First-principles data

Task: estimate the GGA-PBE result for Bi2LiNaO6 [Cmmm].
Answer: formation energy per atom -1.0 eV atom⁻¹

Task: estimate the GGA-PBE result for hcp cadmium [P6_3/mmc] (ε_[11-20] = +0.75%, uniaxial).
Answer: density of states within about 0.2 eV of the Fermi energy 0.313 states/eV per atom, mean Fermi velocity ⟨vF⟩ 11.77 10⁵ m/s, elastic strain energy 0.103 meV per atom and uniaxial stress (tension positive) 0.142 GPa

Q: What does GGA-PBEsol give for Cd4TeSeS2 [Cm]?
A: The formation energy per atom is -0.5 eV atom⁻¹.

Q: What does GGA-PBE give for wurtzite beryllium telluride?
A: The polycrystalline shear modulus in the Voigt-Reuss-Hill approximation is 40.05 GPa, the E_VRH is 97.13 GPa, the elastic stiffness constant C11 is 114.3 GPa, the elastic stiffness constant C12 is 32.18 GPa and the elastic stiffness constant C13 is 20.56 GPa.

Task: estimate the GGA-PBEsol result for K2MgO2 [Immm] (remark: doubtful).
Answer: mh* (harmonic average over directions) 8.238 m_0

In experiments on SnSe (Pnma), the transverse speed of sound is 1250 m/s (ultrasonic pulse echo). In experiments on SnSe (phase not stated), the Debye temperature is 210 K (80 K). In experiments on SnSe (α, Pnma), the longitudinal speed of sound is 2717 m/s.
Task: estimate the CHGNet 0.3.0 (machine-learned potential) result for rocksalt tin selenide [Fm-3m].
Answer: speed of sound (longitudinal, polycrystalline) 2.910 km/s, transverse sound velocity vt of the polycrystalline aggregate 0.682 km/s and Debye temperature from elastic wave velocities 76.50 K

Q: What does LDA give for Ag3Li3F5Br [P3m1]?
A: The average volume per atom is 12 Å3/atom.

Q: What does LDA give for Sc2Ge2Te5 [P-3m1] (+1.6% biaxial strain in the (10-10) plane)?
A: The elastic strain energy is 3.357 meV per atom and the mean in-plane normal stress in the tension-positive convention is 1.175 GPa.

Q: What does SevenNet-0 (machine-learned potential) give for NaH6SO6F [R3] (remark: without LO-TO splitting)?
A: The highest optical phonon frequency at Γ is 3462 cm⁻¹.

Experimentally, unstrained ZnTe (cubic, F-43m) has a density of 5.67 g/cm³ (single crystal).
Task: estimate the GGA-PBE result for sphalerite zinc telluride (ε_[110] = -1.5%, uniaxial).
Answer: density 5.471 g/cc, mean nearest-neighbour distance 2.665 angstrom, minimum distance from Te to its nearest neighbors 2.665 angstrom, longest Te bond length in the first coordination shell 2.674 angstrom and mean lateral strain ε_lat 0.401 %

As measured, VB2 (P6/mmm) has a volume of 7.82 Å³/atom (diffraction).
Task: estimate the PET-MAD-S 1.6 (machine-learned potential) result for AlB2-type VB2 [P6/mmm].
Answer: average volume per atom 8 Å3/atom

Q: What does GGA-PBE give for ZrSnO4 [Cmmm]?
A: The conduction-band effective mass is 0.36 m_0.

Task: estimate the r²SCAN result for WVCN [Pmn2_1] (remark: doubtful: it includes the strain energy of another functional's geometry).
Answer: formation energy per atom -0.7 eV atom⁻¹

Task: estimate the vdW-DF result for Ge2V2O5 [P-3m1].
Answer: density of states within about 0.2 eV of the Fermi energy 0.603 states/eV per atom, spin polarization ratio near the Fermi energy 70.95 % and maximum spin magnetic moment on a single atom 1.165 μ_B

Q: What does GGA-PBEsol give for geikielite (MgTiO3) [R-3] (-3% uniaxial strain along [11-20])?
A: The elastic strain energy is 7.398 meV per atom and the uniaxial stress (tension positive) is -7.299 GPa.

Q: What does MACE-MPA-0+D3(BJ) (machine-learned potential) give for ScGa3O6 [R3] (ordering with R3 symmetry, 50% of pairs unlike)?
A: The average volume per atom is 10 Å3/atom.

Task: estimate the GGA-PBEsol result for Ti3HfO8 [P2] (ε = +2% along [001], all other strain components zero).
Answer: elastic strain energy 4.368 meV per atom and uniaxial stress (tension positive) 6.873 GPa

Measurements on SiO2 (P3121) find a volume of 12.58 Å³/atom (diffraction).
Q: What does MACE-MPA-0 (machine-learned potential) give for SiO2 (silica) [Fddd]?
A: The average volume per atom is 14 Å3/atom.

Q: What does LDA give for GaInAsSb [Pmm2] (ε_[100] = +1.2%, uniaxial)?
A: The elastic strain energy is 0.955 meV per atom and the uniaxial stress (tension positive) is 0.902 GPa.

Task: estimate the GGA-PBE result for PtPdGeSi [Pm].
Answer: formation energy per atom -0.5 eV atom⁻¹

Q: What does revPBE+D3(BJ) give for AlInS3 [Cm]?
A: The conduction-band effective mass is 0.19 m_0.

Q: What does MACE-MPA-0 (machine-learned potential) give for TiWNb2O8 [Pm] ((001) in-plane biaxial strain of +1.6%)?
A: The elastic strain energy is 2.843 meV per atom and the mean in-plane normal stress in the tension-positive convention is 2.329 GPa.

Task: estimate the GGA-PBE result for ZnCdS2 [P3m1] (ε_[1-100] = +0.75%, uniaxial) (remark: doubtful).
Answer: average high-frequency dielectric constant 6.035 and orientationally averaged refractive index in the long-wavelength limit 2.457

Q: What does r²SCAN give for LiPtSi [F-43m] ((001) in-plane biaxial strain of +3%)?
A: The average volume per atom is 16 Å3/atom.

Task: estimate the revPBE result for TiC (titanium carbide) [P6_3/mmc].
Answer: density of states within about 0.2 eV of the Fermi energy 0.126 states/eV per atom

Q: What does GGA-PBEsol give for a free-standing 2D crystal of MgI2 (magnesium iodide) (uniaxial strain of +1.6% in the sheet plane, transverse to the shortest primitive vector)?
A: The ionization energy is 6.4 eV.

Q: What does GGA-PBEsol give for SnNbCa2O6 [I4/m]?
A: The average volume per atom is 13 Å3/atom.

Experimentally, unstrained WO3 (P21/c) has a density of 7.16 g/cm³ (specific gravity).
Q: What does GGA-PBE give for WO3 (tungsten trioxide) [P1] ((001) in-plane biaxial strain of -2.25%)?
A: The cell length a is 7.227 angstrom, the b-axis length is 7.534 angstrom, the c-axis length is 8.445 angstrom, the density is 5.968 g/cc, the mean nearest-neighbour distance is 1.827 angstrom and the minimum distance from W to its nearest neighbors is 1.719 angstrom.

Q: What does GGA-PBE give for MoWN2 [P-3m1] ((0001) in-plane biaxial strain of -2%)?
A: The lattice strain Δd/d0 of the (0001) planes is 1.204 %.

Experimentally, As2Te3 (C2/m) has a volume of 28.47 Å³/atom (diffraction).
Q: What does r²SCAN+rVV10 give for As2Te3 (arsenic telluride) [C2/m]?
A: The average volume per atom is 29 Å3/atom.

Task: estimate the GGA-PBEsol result for FeTa3S6 [P6_322] (ε_[0001] = -1%, uniaxial).
Answer: average volume per atom 16 Å3/atom

In experiments on Zn3MgO4 (alloy, P63mc), the band gap is 3.83 eV (film, optical absorption).
Task: estimate the BLYP+D3 result for Zn3MgO4 [Pmm2] ((001) in-plane biaxial strain of -0.75%).
Answer: theoretical band gap 1.4 eV